Simulation summary

* tetragonal STO (space group I4/mcm, no. 140), +2.4% shear deformation between [110] and [001]: DD-RSH-CAM calculated band gap 4.39 eV [observed: unstrained SrTiO3 (perovskite, I4/mcm): band gap 3.26 eV (single crystal, 3 K, optical absorption)]
* BeC2 (beryllium acetylide) (space group P42/mnm, no. 136): AFQMC cohesive energy 5.471 eV/atom